Compound; Space group; measured; Theory; Result
As3 Cd2 Ge2 P1; C2, no. 5; -; HSE06; "computed least direct gap 0.82 eV; computed band gap with spin-orbit coupling 0.77 eV"
Cu2 Ge1 Hg1 Se3 Te1; Cm, no. 8; -; HSE06; "computed least direct gap 0.43 eV; computed band gap with spin-orbit coupling 0.31 eV"
Sr6Ge2O; P21/c; -; HSE06; computed least direct gap 0.73 eV
Ag1 As1 Ca1 O4; Pnma, no. 62; -; HSE06; computed least direct gap 3.46 eV
Ca2Bi2Se5; P-3m1; -; HSE06; "computed least direct gap 1.62 eV; computed band gap with spin-orbit coupling 0.93 eV"
distrontium diborate; P21/c, no. 14; -; HSE06; "computed least direct gap 6.09 eV; computed band gap with spin-orbit coupling 6.09 eV"
Br6 Cu2 Mo1; R-3, no. 148; -; HSE06; computed least direct gap 0.36 eV
chalcopyrite CuBS2; -; band gap 3.61 eV (powder, UV-Vis diffuse reflectance); HSE06; computed least direct gap 2.76 eV